DFT results

Within DFT (PBEsol), a (110) film of Pd8Te (thickness ≈ 12 Å, Ni substituted for the outermost Pd) is found to have a theoretical band gap of 0.00 eV.
Within DFT (PBEsol), the Ga3PAs2 (010) surface [No. 9] (d_slab = 17.8 Å) is found to have a theoretical band gap of 0.79 eV.
the Pb2SnSe3 (100) surface [No. 65] (d_slab = 9.1 Å) was studied in r2SCAN+rVV10, where its theoretical band gap equals 0.53 eV. In the lab, Pb2SnSe3 (alloy, Fm-3m) shows a band gap of 0.1 eV (film, doped, 2 K, infrared Landau-level magneto-spectroscopy).
the Mg2Eu (10-10) surface [No. 194] (d_slab = 16.2 Å) was studied in r2SCAN meta-GGA, where its theoretical band gap equals 0.00 eV.
Within DFT (PBEsol), Fe5Pt [No. 166] (remark: not the ground state) is found to have a theoretical band gap of 0.00 eV.
Within DFT-LDA, SrCa2N2 [No. 164] is found to have a theoretical band gap of 1.57 eV.
the Mg2Zn2S3Te (010) surface [No. 8] (d_slab = 10.0 Å) was studied in r2SCAN+rVV10, where its theoretical band gap equals 2.99 eV.
Within r2SCAN meta-GGA, the HfTa2Al2 (101) surface [No. 127] (d_slab = 10.8 Å) is found to have a theoretical band gap of 0.00 eV.
Within DFT (PBEsol), the HgTl4S2 (100) surface [No. 2] (d_slab = 11.6 Å) is found to have a theoretical band gap of 1.02 eV.
The (100) surface of Fe5B2 [Cmmm] (7.2 Å film) was studied in HSE06 hybrid DFT, where its theoretical band gap equals 0.00 eV.
Within HSE06 hybrid DFT, a (010) film of Sc7Rh2Se2 (about 14 Å thick (on the ordered crystal's own axes)) is found to have a theoretical band gap of 0.00 eV.
Within HSE06 hybrid DFT, the fluorite-type PtSn2 (110) surface [No. 225] (d_slab = 9.1 Å) is found to have a theoretical band gap of 0.00 eV.
the Pd3PtGe2 (001) surface [No. 15] (d_slab = 3.8 Å) was studied in HSE06 hybrid DFT, where its theoretical band gap equals 0.00 eV.
Within HSEsol, PrTeCl [No. 129] is found to have a theoretical band gap of 0.87 eV.
YSbO3 [No. 160] was studied in rMGGAC, where its theoretical band gap equals 4.17 eV.
Ni2SnSb [No. 187] was studied in DFT (PBEsol), where its theoretical band gap equals 0.00 eV.
Within WC, the FePdSb4 (010) surface [No. 14] (d_slab = 6.4 Å) is found to have a theoretical band gap of 0.00 eV.
Within HSE06 hybrid DFT, Mg2Rh [No. 139] is found to have a theoretical band gap of 0.00 eV.
The (010) surface of SrSnS2 [Cm] (5.9 Å film) was studied in MS2, where its theoretical band gap equals 1.91 eV.
Sb2Ga2O4SeS [I4mm] was studied in HSE06 hybrid DFT, where its theoretical band gap equals 1.64 eV.
the VWGe4 (101) surface [No. 123] (d_slab = 9.1 Å) was studied in r2SCAN+rVV10, where its theoretical band gap equals 0.00 eV.
Within HSE06+D3(BJ), 1T-platinum disulphide [No. 164] is found to have a theoretical band gap of 0.62 eV. In the lab, it shows a band gap of 0.95 eV (layer-type structure).
Within DFT (PBEsol), a (10-11) film of Au4InGa2 (about 11 Å thick (on the ordered crystal's own axes)) is found to have a theoretical band gap of 0.00 eV.
9R Li [R-3m] was studied in HSE06 hybrid DFT, where its theoretical band gap equals 0.00 eV. Experimentally, it has a band gap of 0 eV (a metal, no gap).